{"compound": "monoclinic SnBF4", "space_group": "P2_1/c", "method": "r²SCAN", "solar absorptance α_s (opaque) [%]": 71, "VLT (10 nm film) [%]": 46, "spectral width of the hyperbolic regime [eV]": 1.12, "average interband dielectric loss factor ε″ over the 800–2500 nm band": 6.7}
{"compound": "orthorhombic Y2Pt2Sn", "space_group": "Cmmm", "method": "r²SCAN", "wavelength of the dip in reflectivity [nm]": 660, "reflectance at the dip minimum [%]": 45}
{"compound": "triclinic CsGa2PaBr8", "space_group": "P-1", "method": "r2SCAN+rVV10", "mean atoms-in-molecules (AIM) basin volume for Cs [Å3]": 40.0, "mean atoms-in-molecules (AIM) basin volume for Ga [Å3]": 28.3, "mean atoms-in-molecules (AIM) basin volume for Pa [Å3]": 18.9, "mean atoms-in-molecules (AIM) basin volume for Br [Å3]": 38.8}
{"compound": "hexagonal Hf6MnIn2", "space_group": "P-62m", "method": "r²SCAN", "DOS at the Fermi level (SOC included) [per eV per atom]": 0.62}
{"compound": "hexagonal LaAu2Bi", "space_group": "P6_3/mmc", "method": "r2SCAN+rVV10", "formation energy [eV/atom]": -0.78}
{"compound": "tetragonal K3Sn2Br7", "space_group": "I4/mmm", "method": "r2SCAN+rVV10 shifted to the HSE06 gap", "n_o(589 nm)": 2.53, "refractive index n_c at 589 nm": 2.27}
{"compound": "tetragonal La2Zn7Ga", "space_group": "P-4m2", "method": "r²SCAN", "unscreened Drude plasma frequency ħω_p [eV]": 4.55, "minimum unscreened ħω_p over polarizations [eV]": 3.76, "lowest plasmon energy [eV]": 12.83, "plasmonic quality factor −ε_1/ε_2 at 633 nm": 0.22, "solar absorptance α_s (opaque) [%]": 37, "VLT (10 nm film) [%]": 25}
{"compound": "Ag2Co2US6", "space_group": "C2/m", "method": "r²SCAN", "magnetic moment [μB/atom]": 0.18}
{"compound": "tetragonal HoFeSi", "space_group": "P4/nmm", "method": "r²SCAN", "nearest-neighbour Fe–Si distance [angstrom]": 2.49, "nearest-neighbour Ho–Si distance [angstrom]": 2.89}
{"compound": "triclinic AcReO4F2", "space_group": "P1", "method": "r2SCAN shifted to the HSE06 gap", "real part of the refractive index at 589 nm with the electric field 15° off the b axis": 1.79, "refractive index at 589 nm for light polarized at 29° to a": 1.82, "n at 589 nm along the indicatrix axis 40° from the crystallographic c axis": 1.83}
{"compound": "HfSiO4", "space_group": "I41/amd", "method": "GW (G0W0@r2SCAN)", "calculated E_g^dir [eV]": 8.59, "QP weight at the VBM": 0.79, "quasi-particle pole strength at the conduction band bottom": 0.83, "calculated E_g (with SOC) [eV]": 8.21, "calculated spin-orbit-corrected direct band-gap energy [eV]": 8.59, "observed": "HfSiO4 (amorphous): band gap = 6.0 eV"}
{"compound": "orthorhombic BaMg2P2", "space_group": "Fddd", "method": "r2SCAN+rVV10 shifted to the HSE06 gap", "calculated absorption onset energy minus bandgap [eV]": 0.23, "photon energy hν at the 10 per micron onset of direct absorption [eV]": 2.67, "direct optical absorption coefficient α at λ = 589 nm [per μm]": 2.0, "theoretical maximum power conversion efficiency of a 0.5 μm thick solar cell from direct absorption [%]": 22.4}
{"compound": "orthorhombic BaIrGe2", "space_group": "Cmcm", "method": "r²SCAN", "real part of the relative permittivity at 633 nm": 0.96, "optical dielectric constant (imaginary part, 633 nm)": 11}
{"compound": "Pd4Ag3Au2", "space_group": "C2/m", "method": "r²SCAN", "4d-projected electron count per Pd site in the occupied bands": 9.5, "mean energy of the filled palladium 4d states measured from the Fermi level [eV]": -2.00, "4d-projected electron count per Ag site in the occupied bands": 9.8, "mean energy of the filled silver 4d states measured from the Fermi level [eV]": -4.28, "5d-projected electron count per Au site in the occupied bands": 9.8, "mean energy of the filled gold 5d states measured from the Fermi level [eV]": -4.05}
{"compound": "tetragonal SrNp2N4", "space_group": "I4_1/amd", "method": "HSE06", "calculated E_g^dir [eV]": 2.39}
{"compound": "orthorhombic AgAuSe", "space_group": "Cmcm", "method": "r²SCAN", "formation energy [eV/atom]": -0.11}
{"compound": "trigonal cobalt antimonate", "space_group": "P321", "method": "r2SCAN+U", "volume [Å^3/atom]": 10.9, "observed": "CoSb2O6 (P42/mnm): volume = 11.14 Å³/atom (diffraction)"}
{"compound": "Ni2HfTe3", "space_group": "P21/m", "method": "r2SCAN+rVV10", "magnetization [T]": 0.065, "Fermi-level spin polarization [%]": -45}
{"compound": "tetragonal Ca4YTe5", "space_group": "I4/mmm", "method": "r2SCAN+rVV10", "product of resistivity and electron mean free path along the least favourable axis [×10⁻¹⁶ Ω m²]": 340}
{"compound": "monoclinic Li2AgNpS4", "space_group": "P2/m", "method": "r²SCAN", "Np spin moment magnitude (with SOC) [μ_B]": 2.44, "S spin moment magnitude (with SOC) [μ_B]": 0.15, "total spin magnetic moment with spin-orbit coupling [μB per formula unit]": 1.90}
{"compound": "C8H10O4", "space_group": "P21/c", "method": "r2SCAN+rVV10", "calculated E_g^dir [eV]": 2.18}
{"compound": "tetragonal LaIr2GaSi", "space_group": "P4/nmm", "method": "r²SCAN", "N(E_F) [per eV per atom]": 0.62}
{"compound": "Cs3Au3As2", "space_group": "R-3m", "method": "r2SCAN+rVV10", "nearest-neighbour Au–As distance [angstrom]": 2.49, "nearest-neighbour Cs–As distance [angstrom]": 3.56, "nearest-neighbour Cs–Au distance [angstrom]": 3.74}
{"compound": "tetragonal ScVSi", "space_group": "P4/nmm", "method": "r²SCAN", "unscreened Drude plasma frequency ħω_p [eV]": 3.37, "minimum unscreened ħω_p over polarizations [eV]": 2.56, "lowest plasmon energy [eV]": 17.23, "solar absorptance α_s (opaque) [%]": 46, "VLT (10 nm film) [%]": 22, "spectral width of the hyperbolic regime [eV]": 0.00}